DFT results

[AMSET without the carriers' screening of phonons (r2SCAN's bands fitted to HSE06's, with spin-orbit coupling)] CdZnSeS (R3m): μ_p at 600 K from AMSET = 11 cm²/(V s), p-type PF_max (AMSET, 600 K) = 11.1 μW/(cm K²), Seebeck coefficient calculated with AMSET at 600 K and a hole concentration of 10¹⁹ cm⁻³ = 410 μV K⁻¹, p-type zT_max at 600 K for an assumed κ_lat = 0.39, AMSET hole mobility along the second-best axis at 600 K = 13 cm²/(V s), hole POP scattering rate at 600 K (undoped crystal) = 182.0 per ps
[PBEsol] Sc3AlN2 (P63/mmc): G = 96 GPa, Young's modulus E = 232 GPa
[DD-r2SCANH with spin-orbit coupling] Au₂O(SeO₃)₂ (Pba2): smallest vertical gap relative to the band gap E_g, both from DD-r2SCANH = 0.01 eV
[r²SCAN] C15 HfW₂ (Fd3̄m), (110) slab: E_surf = 3.33 J m-2
[ensemble Monte Carlo (on r2SCAN's valleys corrected by HSE06)] CaGa₂Sb₂O₇ (R32) (remark: with couplings borrowed from higher states, still rising where the simulation ends): electron peak velocity v_peak = 0.58 10⁷ cm/s
[r²SCAN] Co₃GaAl₃ (R3̄m) (remark: the magnetic order is undecided): net magnetization = 0.00 Bohr magnetons per atom
[r²SCAN] yttrium digermanate (Y₂Ge₂O₇) (P2₁/m): net magnetization = 0.00 Bohr magnetons per atom
[r²SCAN] Sr4Zr3TiO12 (P4/mmm): ΔH_f = -3.50 eV atom⁻¹
[strained cells' stresses (r2SCAN+rVV10)] MgHgTeSe (R3m): longitudinal (P-wave) modulus fed into AMSET = 63 GPa
[r2SCAN+U] Al₄V₂O₉ (P3̄c1): cell volume per atom = 9.1 A^3/atom
[r²SCAN] HfHg₆ (P4/mmm), (110) slab: E_surf = 0.58 J m-2
[PBEsol] hexagonal magnesium diboride, wavelength: 633, thickness: 10: lowest principal plasma energy = 6.86 eV, intermediate principal plasma energy normalized to the largest = 1, reflectivity R(λ = 633 nm) = 63 %, plasmonic figure of merit −ε′/ε″ at 633 nm = 0.84, CIE 1976 lightness (L*) = 78, CIELAB a* = 3
[r²SCAN] V₄InAlC₂ (P6̄m2): bulk modulus B_0 = 174 GPa
[Meep, on r2SCAN] Nd₅Co₂O₁₂ (C2/m): wire-grid polarization extinction ratio (PER) at 193 nm = 24.7 dB, WGP transmittance T at λ = 193 nm = 34 %
[r2SCAN+U+rVV10] Cs₂NaMoBr₆ (Fm3̄m): mass per unit volume = 4.39 g cm⁻³, decomposition energy ΔE_d (compound minus competing phases) = -3 meV atom⁻¹
[r²SCAN] A15 Nb₃Ga: cell volume per atom = 17.2 A^3/atom; vs measured: volume = 17.21 Å³/atom (diffraction)